{"formula": "PbSiCS", "sg": "R3m, no. 160", "case": "pressure: 2 GPa", "xc": "PBE", "average volume per atom [Å^3/atom]": 21.6}
{"formula": "NiPt", "sg": "Pm-3m, no. 221", "case": "in the NiAl lattice", "xc": "PBEsol", "mean nearest-neighbour (NN) spacing [Å]": 2.480, "average of the 8 shortest interatomic distances from the Pt site [Å]": 2.480}
{"formula": "anatase TiO2", "sg": "I41/amd", "xc": "mBJ", "calculated smallest direct gap [eV]": 3.533, "experiment": "smallest direct gap = 3.5 eV (anatase)"}
{"formula": "La4LuSc3O12", "sg": "P-1, no. 2", "case": "[010]–[100] shear strain: +1.5%", "xc": "PBE", "calculated E_gap [eV]": 3.81}
{"formula": "HfTi5N6", "sg": "P-6m2, no. 187", "xc": "PET-MAD-S 1.6 (machine-learned potential)", "lowest zone-center optical phonon frequency (negative if imaginary) [cm^-1]": 86.22}
{"formula": "β-Cu2P2O7", "sg": "C2/m, no. 12", "case": "-1% equibiaxial strain in (100)", "xc": "CHGNet 0.3.0 (machine-learned potential)", "remark": "not the ground state", "E(ε) − E(0) [meV atom⁻¹]": 0.744, "mean in-plane stress (negative in compression) [GPa]": -1.114}
{"formula": "Na6CdI8", "sg": "Fm-3m", "xc": "PBE+D3", "Poisson's ratio (Voigt–Reuss–Hill average)": 0.255, "aggregate compressional wave velocity V_P [km/s]": 2.601, "polycrystalline transverse sound velocity [km/s]": 1.492, "Debye temperature (elastic) [K]": 152.0}
{"formula": "W3Ge2Si4", "sg": "Fmm2", "case": "+2.4% uniaxial strain along [010], other dimensions held", "xc": "SevenNet-l3i5 (machine-learned potential)", "E(ε) − E(0) [meV atom⁻¹]": 8.967, "axial stress under uniaxial loading (tensile positive) [GPa]": 8.106}
{"formula": "Sr2GeTe3", "sg": "P-3m1, no. 164", "xc": "HSE06@PBE", "calculated smallest direct gap [eV]": 1.459}
{"formula": "TaNbS8", "sg": "P422, no. 89", "xc": "PBEsol", "remark": "doubtful: it includes the strain energy of another functional's geometry", "formation energy from the elements [eV atom⁻¹]": -0.67}
{"formula": "alpha-Zr", "sg": "P63/mmc", "case": "at 2 GPa", "xc": "EAM (force field)", "average volume per atom [Å^3/atom]": 22.9, "experiment": "Zr (P63/mmc) at ambient pressure: volume = 23.28 Å³/atom (diffraction)"}
{"formula": "AlGa2P2As", "sg": "Imm2", "xc": "PBE", "remark": "without LO-TO splitting", "highest phonon wavenumber at q = 0 (without LO–TO splitting) [cm^-1]": 411}
{"formula": "InLiMoO4", "sg": "Cm, no. 8", "xc": "PBE", "calculated smallest direct gap [eV]": 2.767}
{"formula": "Zn4SSe3", "sg": "Cc, no. 9", "xc": "PBE+D3", "average volume per atom [Å^3/atom]": 22.0}
{"formula": "wurtzite SiGe", "sg": "P63mc", "xc": "HSE06", "calculated smallest direct gap [eV]": 1.127}
{"formula": "PtTeSe", "sg": "P3m1, no. 156", "xc": "r²SCAN+rVV10", "average DOS within approximately ±0.2 eV of the Fermi level [states/eV per atom]": 0.300, "average band velocity magnitude at E_F [10⁵ m/s]": 5.112}
{"formula": "InAlO3", "sg": "R3, no. 146", "case": "-1.5% equibiaxial strain in (0001)", "xc": "MACE-MPA-0 (machine-learned potential)", "average volume per atom [Å^3/atom]": 11.3}
{"formula": "Ta4WCN4", "sg": "P3m1, no. 156", "xc": "PBEsol", "formation energy from the elements [eV atom⁻¹]": -0.96}
{"formula": "IrCoNi2Si8", "sg": "P4mm, no. 99", "xc": "PET-OMat-S (machine-learned potential)", "lowest zone-center optical phonon frequency (negative if imaginary) [cm^-1]": 82.03}
{"formula": "PdCoOS", "sg": "R3m, no. 160", "case": "biaxially strained by +2% in the (11-20) plane, cell otherwise fixed", "xc": "LAK", "average band velocity magnitude at E_F [10⁵ m/s]": 4.646, "E(ε) − E(0) [meV atom⁻¹]": 12.26, "mean in-plane stress (negative in compression) [GPa]": 6.803}
{"formula": "AlB2N3", "sg": "C2/m, no. 12", "case": "pressure: 2 GPa", "xc": "r²SCAN+rVV10", "average volume per atom [Å^3/atom]": 9.8}
{"formula": "InAlPSb", "sg": "P3m1, no. 156", "xc": "r²SCAN+D3(BJ)", "remark": "doubtful: it includes the strain energy of another functional's geometry", "formation energy from the elements [eV atom⁻¹]": -0.31}
{"formula": "BiSbTe3", "sg": "R3m, no. 160", "xc": "PBEsol+D3", "formation energy from the elements [eV atom⁻¹]": -0.18}
{"formula": "Ta2TiVC4", "sg": "P2/m, no. 10", "case": "+2% equibiaxial strain in (010)", "xc": "PBE", "calculated E_gap [eV]": 0.00}
{"formula": "MgNi2In", "sg": "Fm-3m, no. 225", "case": "in the MgAg2In lattice", "xc": "PBE", "average DOS within approximately ±0.2 eV of the Fermi level [states/eV per atom]": 0.823, "average band velocity magnitude at E_F [10⁵ m/s]": 4.617, "largest atomic spin magnetic moment [μB]": 0.000}
{"formula": "Ag3AsSe3", "sg": "R3c", "xc": "SCAN", "direction-averaged hole mass m_h (harmonic mean) [mₑ]": 0.469}
{"formula": "MgCdZn2O4", "sg": "Pm", "case": "+1% biaxial strain in the (100) plane", "xc": "PBE", "E(ε) − E(0) [meV atom⁻¹]": 0.642, "mean in-plane stress (negative in compression) [GPa]": 0.803}
{"formula": "TiRh", "sg": "Pm-3m, no. 221", "case": "in the FeRh lattice", "xc": "optB88-vdW", "average DOS within approximately ±0.2 eV of the Fermi level [states/eV per atom]": 1.345, "average band velocity magnitude at E_F [10⁵ m/s]": 3.605}
{"formula": "HfTaNi6", "sg": "P-6m2", "case": "+1% biaxial strain in the (11-20) plane", "xc": "PW91", "average DOS within approximately ±0.2 eV of the Fermi level [states/eV per atom]": 0.463}
{"formula": "TaSbO5", "sg": "P1, no. 1", "case": "P1 ordering, 33% unlike pairs", "xc": "WC", "remark": "doubtful: it includes the strain energy of another functional's geometry", "energy difference ΔE with respect to the Pm ordered configuration [meV atom⁻¹]": -25.37}
{"formula": "MoWS2Te2", "case": "sheet", "xc": "PBEsol", "formation energy from the elements [eV atom⁻¹]": -0.50}
{"formula": "OsIrSe4", "sg": "P2/m, no. 10", "case": "pressure: 1 GPa", "xc": "rVV10", "length of lattice vector a [Å]": 5.251, "b-axis lattice constant [Å]": 3.681, "lattice parameter c [Å]": 6.472, "density [g/cm3]": 9.270, "mean nearest-neighbour (NN) spacing [Å]": 2.529, "shortest Os–neighbor distance in the first coordination shell [Å]": 2.523}